CuPt-ordered Ga2PAs | MACE-MPA-0 (machine-learned potential) | volume per atom 22.2 Å³/atom
Be4IBr6Cl [Pm, no. 6], 1 + 1 superlattice | rev-vdW-DF2 | volume per atom 26.7 Å³/atom
Zr3CN [R3m, no. 160] | PET-OMat-S (machine-learned potential) | elastic modulus C44 61.34 GPa
InAlPBi [P3m1, no. 156] | MACE-MPA-0 (machine-learned potential) | volume per atom 28.3 Å³/atom
SrNaHg2 [Fm-3m, no. 225] | PET-OMat-S (machine-learned potential) | volume per atom 30.0 Å³/atom
MoSSe, ultrathin sheet, two layers, parallel, S over Mo | PBE+D3(BJ) | theoretical band-gap energy 0.87 eV
Ga2ScAlAs4 [Pm, no. 6], 1 + 1 superlattice | LDA | theoretical band-gap energy 0.45 eV
VS2 [I-42d] | TPSS | highest spin magnetic moment among all atomic sites 1.142 μB
WMoSe2S2 [P-6m2, no. 187], 4 + 4 superlattice | HSE06@PBE | theoretical band-gap energy 0.89 eV [measured: WMoSe2S2 (alloy, P63/mmc): optical gap = 1.74 eV (nanostructure, UV-Vis absorbance)]
HfZrAlAsTe2 [P-4m2], 2 + 2 superlattice | PET-OMat-S (machine-learned potential) | elastic modulus C44 62.66 GPa | Voigt-Reuss-Hill Poisson ratio ν_VRH 0.239 | aggregate compressional wave velocity VP 4.416 km s⁻¹ | transverse acoustic velocity vT in polycrystalline form 2.587 km s⁻¹ | Debye temperature (elastic) 305.4 K
LaPd2GaSb [Pma2, no. 28], 2 + 2 superlattice | PET-MAD-S 1.6 (machine-learned potential) | volume per atom 21.3 Å³/atom
InGaSSe, ultrathin sheet, two layers, parallel, Se over S | r2SCAN+D3(BJ) (remark: doubtful) | ionization potential 6.05 eV
Ge2Sb2S5, sheet, two layers, parallel, S over a deeper S | PBE0@PBE | theoretical band-gap energy 1.35 eV
GeScSbSe4, ultrathin sheet, two layers, turned 180°, Se over Sb | PBE+D3(BJ) (remark: doubtful) | ionization potential 4.91 eV
PtIrCo [P3m1] | r²SCAN (remark: not the ground state) | density of states within about 0.4 eV of the Fermi energy 1.082 states/eV per atom | spin polarization ratio near the Fermi energy -15.09 % | highest spin magnetic moment among all atomic sites 2.046 μB
InGaAl2P4 [Pm, no. 6], 1 + 1 superlattice | PBEsol | theoretical band-gap energy 1.25 eV
Sc2TaNbAuAg [Cm, no. 8], 1 + 1 superlattice | SevenNet-0 (machine-learned potential) | K0 111 GPa
ZrNBr, sheet, two layers, parallel, Br over Zr | PBE+D3(BJ) | ionization potential 6.18 eV
SnZnTe2, ultrathin sheet, two layers, turned 180°, Te over a hollow | HSEsol | theoretical band-gap energy 0.77 eV
In2SeS, ultrathin sheet, two layers, parallel, Se over a hollow | PBE+D3(BJ) (remark: doubtful) | conduction band minimum below the vacuum level 4.85 eV
SiGeTeS3 [P2, no. 3], 2 + 2 superlattice | optB88-vdW | conduction-band effective mass 0.79 m₀
InMgSiN3 [Cc, no. 9] | PBEsol | hole effective mass (harmonic mean over directions) 1.016 m₀
Pb2CGe [R3m, no. 160] | PBE | theoretical band-gap energy 0.00 eV
W2TiRuIr4 [Pmm2, no. 25], 1 + 1 superlattice | PET-MAD-S 1.6 (machine-learned potential) | K0 258 GPa